Computed values

crystal  space group  system  functional  remark  top zone-centre optical mode [cm⁻¹]  experiment
trigonal LaLiSe2  P-3m1, #164  -  DFT (PBEsol)  without LO-TO splitting  319  -
tetragonal Cs$_{2}$GeCl$_{5}$I  I4mm  (110)-plane biaxial strain: +0.75%  DFT (PBEsol)  without LO-TO splitting  297  -
beta-MoSi2  P6222  +3.6% shear strain between [1-100] and [0001]  DFT (r2SCAN)  without LO-TO splitting  420  unstrained MoSi2 (I4/mmm): highest zone-centre phonon = 440 cm⁻¹ (Raman scattering)
cubic PdMoHf$_{2}$  Fm$\bar{3}$m  -  DFT (r2SCAN)  without LO-TO splitting  195  -